Computed values

HSE06 predicts that tetragonal CsCuMg2Se3 (space group P42/mmc) has a volume of 27.3 A^3/atom.
r2SCAN predicts that orthorhombic CaMnCo4 (space group Cmmm) has a heat of formation of 0.02 eV/atom.
the free ion's multiplets predicts that tetragonal YbBeGe (space group P4/nmm) has a 300 K effective moment of the f-block ion in the free-ion limit of 0.00 Bohr magnetons.
r2SCAN+rVV10 predicts that monoclinic Tl2ZnBr4 (space group P21/m) has a bulk modulus B0 of 17 GPa.
HSE06 predicts that (P3N3Br6)(Br2) (space group P1) has a calculated minimum direct band gap of 3.72 eV.
r2SCAN predicts that monoclinic Cs2KCu3F12 (space group C2/m) has a maximum local magnetic moment of 1.16 Bohr magnetons, a saturation magnetisation μ_0M_s of 0.00 T and a FM stabilisation energy against the most favourable competing order of -109 meV per magnetic atom.
r2SCAN+U fit to orders, mean field predicts that LiFeF4 (space group I41md) (transition: Néel) has a mean-field T_N from exchange constants fitted to magnetic orderings of 166 K.
r2SCAN+U gives NaNi2F6 (space group Pmn21) a total magnetic moment per atom of 0.33 μ_B/atom.
r2SCAN gives tetragonal lithium metaborate (LiBO2) (space group P41212) a calculated bandgap of 8.44 eV. As measured, LiBO2 (P21/c) has an optical gap of 7.56 eV (vacuum-UV transmission cutoff).
r2SCAN gives orthorhombic W3MnB4 (space group Amm2) a calculated density of 13.52 g/cc, an energy above the convex hull of competing phases of 18 meV/atom, a crystal binding energy relative to isolated atoms of 6.88 eV/atom and a N(EF) of 0.36 per eV per atom.
PBE0 gives rhombohedral K3(CO3)F (space group R-3c) a heat of formation of -2.07 eV/atom.
r2SCAN predicts that cubic ThU3S4 (space group Pm-3m) has a calculated density of 9.88 g/cc, an energy above the convex hull of competing phases of 14 meV/atom, a crystal binding energy relative to isolated atoms of 6.09 eV/atom and a N(EF) of 0.71 per eV per atom.